Computed values

Crystal, Space group, System, Functional, Remark, Result, measured
Fe2IrRh6, C2/m, "(001) surface plane, film 12.9 angstroms in thickness", DFT (r2SCAN), -, surface energy 2.21 J/m2, -
IrRuCo2Ni4Al8, Fmm2, -, MS-B86bl, -, spin polarisation near the Fermi level -4.57 %, -
Y3PtIn3Sn2, P-62m, -, rev-vdW-DF2, -, calculated band gap 0.00 eV, -
RbKCa2Sb2, P4mm, -, HSEsol, -, calculated band gap 2.03 eV, -
AgP2BiS6, P-1, "Sb_{Bi} defect, substitution level 1/4", DD-r2SCANH, -, calculated widest gap near the Fermi level 2.242 eV; calculated gap between filled and empty levels 2.242 eV, "undoped AgP2BiS6 (P-1): band gap 1.7 eV (powder, 295 K, diffuse reflectance)"
magnesium orthogermanate, Fddd, "(001) surface plane, film 5.4 angstroms in thickness", rigid-ion Morse (force field), -, surface energy 1.15 J/m2, -
CaIr2O6, P-31m, -, DFT-PBEsol, doubtful, volume 12.7 Å³/atom, -
LiAgAl2Se4, I-4, -, vdW-DF-cx, -, hole mass (harmonic mean over directions) 1.409 m_e; shear modulus (Hill average) 15.42 GPa; Young's modulus (Hill average) 41.72 GPa; elastic constant C11 61.80 GPa; elastic constant C12 38.14 GPa; elastic constant C13 41.89 GPa, -
AuCu3Zn4, P4/mmm, "In_{Zn} defect, substitution level 1/16", HISS, doubtful: it relaxed to a cell whose proportions differ from the given one's by over 8%, density of states within about 0.4 eV of the Fermi level 0.196 states/eV per atom, -
Cs2PbF6, P-3m1, -, r2SCAN+rVV10, -, calculated widest gap near the Fermi level 4.485 eV; calculated gap between filled and empty levels 4.485 eV, -
Th5Pb3, P63/mcm, "Mg_{Pb} defect, substitution level 1/12", DFT-PBEsol, -, density of states within about 0.4 eV of the Fermi level 1.043 states/eV per atom, -
Ti4Nb3, I4/mmm, "(110) surface plane, film 4.6 angstroms in thickness", DFT-PBEsol, -, density of states within about 0.2 eV of the Fermi level 1.424 states/eV per atom, -
calcium hafnium oxide, R-3, "(10-11) surface plane, film 9.1 angstroms in thickness", SevenNet-l3i5+D3(BJ) (machine-learned potential), -, surface energy 1.54 J/m2, -
HfTi2Sb, -, "(001) film, about 8 Å thick (on the ordered crystal's own axes), with Ta for the outermost Ti", hybrid DFT (HSE06), -, work function 4.36 eV, -
ZnGaAlS4, I-4, "Au substituting for Zn, 1 in 5", r2SCAN+D3(BJ)-ATM, -, net spin moment of the cell 1 μB; largest spin moment on one atom 0.269 μB, -
BiTeO4, P1, "Se substituting for Te (3-fold site), 1 in 8", DFT (r2SCAN), -, substitution energy 1.14 eV, -